crystal; space group; system; measured; method; remark; result
Cd2Zn3SSe4; R3m, No. 160; -; -; PBEsol; doubtful; "mean electronic relative permittivity 7.452; mean lattice thermal conductivity at 300 K 6.383 W/(m K); lattice thermal conductivity across the c axis at 300 K 7.081 W/(m K); lattice thermal conductivity along the c axis at 300 K 4.985 W/(m K); mean lattice thermal conductivity at 300 K with a single isotope of each element 6.576 W/(m K); long-wavelength refractive index (mean over directions) 2.730"
ZnCd2Se3; P3m1, No. 156; -; -; r2SCAN; doubtful; "mean electronic relative permittivity 6.583; long-wavelength refractive index (mean over directions) 2.566"
PbCd3Se2S2; C2; -; -; r2SCAN; -; "mean electronic relative permittivity 6.321; long-wavelength refractive index (mean over directions) 2.514"
CsIrTe2; R-3m, No. 166; +2.25% [0001] uniaxial strain, lateral dimensions fixed; -; r2SCAN+D3(BJ)-ATM; doubtful; "mean electronic relative permittivity 10.75; long-wavelength refractive index (mean over directions) 3.278"
K2ScSbTe3S; Pm, No. 6; uniaxially strained by +2.4% along [001]; -; r2SCAN+D3(BJ)-ATM; -; "mean electronic relative permittivity 8.237; long-wavelength refractive index (mean over directions) 2.870"
magnesium aluminate spinel; -; -; electronic permittivity 2.77 (300 K, infrared reflectance), refractive index 1.718 (spinel, at 589 nm); r2SCAN+D3(BJ); -; "mean electronic relative permittivity 2.897; long-wavelength refractive index (mean over directions) 1.702; birefringence (extraordinary less ordinary index) 0.000"
Ga2Se2S; Cm, No. 8; -; -; PBEsol; doubtful; "mean electronic relative permittivity 6.445; long-wavelength refractive index (mean over directions) 2.539"
TiGe3N4O2; P1, No. 1; -; -; r2SCAN; -; "mean electronic relative permittivity 4.220; long-wavelength refractive index (mean over directions) 2.054"
BaSrCl2Br2; P4mm, No. 99; -; -; PBEsol; -; "mean electronic relative permittivity 3.243; long-wavelength refractive index (mean over directions) 1.801; birefringence (extraordinary less ordinary index) -0.005"
Rb4K2OTe2; I4/mmm, No. 139; -; -; r2SCAN+D3(BJ)-ATM; -; "mean electronic relative permittivity 3.867; long-wavelength refractive index (mean over directions) 1.966"
Cs2TaOBrCl4; I4mm, No. 107; -; -; r2SCAN; -; "mean electronic relative permittivity 2.759; long-wavelength refractive index (mean over directions) 1.661; birefringence (extraordinary less ordinary index) -0.036"
NaBrCl2; P6_3/mmc, No. 194; -; -; PBEsol; -; "mean electronic relative permittivity 3.226; long-wavelength refractive index (mean over directions) 1.796; birefringence (extraordinary less ordinary index) 0.779"
Tl3NbO4; Imm2, No. 44; -; -; GAM; -; "mean electronic relative permittivity 4.908; long-wavelength refractive index (mean over directions) 2.215"
FrAlTe2; P6_3/mmc, No. 194; -; -; PBEsol; doubtful; "mean electronic relative permittivity 8.946; long-wavelength refractive index (mean over directions) 2.991"
B3 beryllium sulfide; -; at 4.5 GPa; -; PBEsol; -; "mean electronic relative permittivity 5.465; long-wavelength refractive index (mean over directions) 2.338; birefringence (extraordinary less ordinary index) 0.000"
Ga2SeS2; Imm2, No. 44; -; -; r2SCAN+D4; doubtful; "mean electronic relative permittivity 5.911; long-wavelength refractive index (mean over directions) 2.431"
RbTlPdF3Br; Pm, No. 6; ε_biax = +2% in the (001) plane, all other strains zero; -; r2SCAN; -; "mean electronic relative permittivity 3.101; long-wavelength refractive index (mean over directions) 1.761"
AuAlSe2; I-42d; -; -; r2SCAN; doubtful; "mean electronic relative permittivity 8.404; long-wavelength refractive index (mean over directions) 2.899"
CaY2O4; Cmcm, No. 63; -; -; r2SCAN; -; "mean electronic relative permittivity 3.845; long-wavelength refractive index (mean over directions) 1.961"
AlB2P2As; I-4m2; -; -; PBEsol; doubtful; "mean electronic relative permittivity 10.44; long-wavelength refractive index (mean over directions) 3.230"
KNaTeCl6; P312, No. 149; -; -; r2SCAN+D3(BJ)-ATM; -; "mean electronic relative permittivity 2.952; long-wavelength refractive index (mean over directions) 1.718; birefringence (extraordinary less ordinary index) -0.045"
Na3AgAu2F6; C2/m, No. 12; -; -; r2SCAN; -; "mean electronic relative permittivity 3.487; long-wavelength refractive index (mean over directions) 1.867"
Ba2CaSnS4; P2/m, No. 10; -; -; PBEsol; -; "mean electronic relative permittivity 6.760; long-wavelength refractive index (mean over directions) 2.600"
NaCuAl2O4; R-3m; 1 + 1 superlattice; -; PBEsol; -; "mean electronic relative permittivity 3.912; reflectance at 589 nm 13.19 %; refractive index at 589 nm 2.140; extinction coefficient at 589 nm 0.034; refractive index at 193 nm 1.931; extinction coefficient at 193 nm 0.435"